Simulation summary

DFT-r2SCAN run on tetragonal Pd2YB2C (#139) finished: density = 7.332 g/cm³, mean distance to the nearest neighbour = 1.925 Å, lattice constant a = 3.752 Å, lattice constant c = 10.79 Å, mean distance from the Pd site to its 4 nearest neighbours = 2.242 Å; vs measured: a = 3.71 Å
DFT-HSE06 run on monoclinic Au2CaBaAsP (#12) finished: calculated band gap = 0.00 eV
r²SCAN+SOC run on chalcopyrite-type SnZnSb2, -0.75% biaxial strain in the (110) plane finished: volume = 31.3 Å³ per atom
LAK run on orthorhombic Mo3WTa2 (#38) finished: density of states within about 0.2 eV of the Fermi level = 0.477 states/eV per atom
SevenNet-0 (machine-learned potential) run on tetragonal Mo3W2 (#139) finished: volume = 16.1 Å³ per atom
DFT-PBEsol run on orthorhombic SnGe8Pb3 (#25), at 0.5 GPa finished: longest distance from Ge to its first shell of neighbours = 2.699 Å, change in volume = -0.989 %
r²SCAN+D3(BJ) run on rhombohedral TlAgSe2 (#166) finished: formation energy = -0.21 eV per atom
r²SCAN+SOC run on HfZrTaNbGe2 (C2/c) finished: volume = 18.4 Å³ per atom
SG4 run on orthorhombic SnLiTi2 (#65) finished: volume = 16.8 Å³ per atom
DFT (LDA) run on Hg2SnGeAs4 (I-4) finished: volume = 25.9 Å³ per atom
rSCAN run on MgZrN2 (R-3m), at 15 GPa finished: volume = 10.6 Å³ per atom
DFT-PBEsol run on Fe2Ni3Cu (P4/mmm) finished: magnetic moment = 1.10 μB per atom